Simulation summary

crystal & symmetry & lab value & functional & calculated band gap Eg [eV] \\
\hline
BeGeF4 & P2_1, #4 & - & DFT-HSE06 & 6.6 \\
CaBi2SeS3 & R3m, #160 & - & DD-r2SCANH with spin-orbit coupling & 0.9 \\
NbP & I41md & band gap 0 eV (a metal, no gap) & DFT-HSE06 & 0.0 \\
TlCuHg2Te4 & I-4, #82 & - & DFT-r2SCAN & 0.0 \\